Calculated properties

SevenNet-l3i5+D3(BJ) (machine-learned potential) gives rhombohedral ScZnInO$_{4}$ (R3m) a formation energy of -2.23 eV per atom.
DFT (LDA) gives a sheet of MoS$_{2}$ (in-plane strain: +4.5%, biaxial) a mean distance to the nearest neighbour of 2.408 Å, a height between the outermost atoms of 3.011 Å, a shortest distance from Mo to its first shell of neighbours of 2.408 Å and a longest distance from Mo to its first shell of neighbours of 2.408 Å.
PET-OMat-S (machine-learned potential) predicts that tetragonal CsRbSn$_{2}$Br$_{6}$ (P4/mmm) has a bulk modulus of 19 GPa.
MACE-MPA-0 (machine-learned potential) gives TiSnS3Se (P3m1) (remark: doubtful: it includes the strain energy of another functional's geometry) a formation energy of -0.75 eV per atom.
DFT (PBE) predicts that tetragonal ZrMn$_{4}$Si$_{2}$ (P4$_{2}$/mnm) has a formation energy of -0.48 eV per atom.
DFT (LDA) gives wurtzite HgTe (P63mc) (+0.75% biaxial strain in the (11-20) plane) a lowest optical phonon at the zone centre (negative if imaginary) of 18.64 cm⁻¹.
DFT (PBEsol) gives cubic AgInCr$_{4}$Se$_{8}$ (F$\bar{4}$3m) a lattice constant a of 10.64 Å, a density of 5.859 g/cm³, a mean distance to the nearest neighbour of 2.512 Å, a shortest distance from Ag to its first shell of neighbours of 2.558 Å and a longest distance from Ag to its first shell of neighbours of 2.558 Å.
WC predicts that NiAs-type NiBi (P63/mmc) has a density of states within about 0.2 eV of the Fermi level of 0.630 states/eV per atom.
PET-OMAD-S+D3(BJ) (machine-learned potential) predicts that chalcopyrite MgSiN$_{2}$ (I$\bar{4}$2d) has a volume of 10.4 Å³ per atom.
DFT (LDA) gives hexagonal SbBN$_{2}$ (P$\bar{6}$m2) a volume of 11.8 Å³ per atom.
DFT (PBE) predicts that rhombohedral In$_{3}$AlP$_{2}$As$_{2}$ (R3m) (+1.5% axial strain along [1$\bar{1}$00] at fixed cross-section) (remark: doubtful: the gap is so narrow that the bands may be inverted) has an electron effective mass of 0.03 electron masses.
DFT (PBEsol) gives tetragonal MgNiH$_{2}$ (P4/mmm) ((001)-plane biaxial strain: +2%) a lattice constant a of 3.317 Å, a lattice constant c of 3.097 Å, a density of 4.142 g/cm³, a mean distance to the nearest neighbour of 1.811 Å, a shortest distance from Ni to its first shell of neighbours of 1.659 Å and a longest distance from Ni to its first shell of neighbours of 1.659 Å.
HSE06@PBE gives Pb2SeTe (C2/m) a computed smallest direct gap of 1.251 eV. In the lab, PbSe0.5Te0.5 (alloy, Fm-3m) shows a band gap of 0.3 eV (300 K, optical gap).
DFT (PBEsol) predicts that CoAl3Cu2 (P4mm) (at 1.5 GPa) has a density of states within about 0.2 eV of the Fermi level of 0.490 states/eV per atom.
PET-OMat-S (machine-learned potential) predicts that tetragonal LaFeO$_{2}$S (P4/mmm) has a lowest optical phonon at the zone centre (negative if imaginary) of -198.0 cm⁻¹.
revTPSS predicts that hexagonal FeGe (P6/mmm) (no spin) (remark: doubtful) has a density of states within about 0.4 eV of the Fermi level of 1.562 states/eV per atom.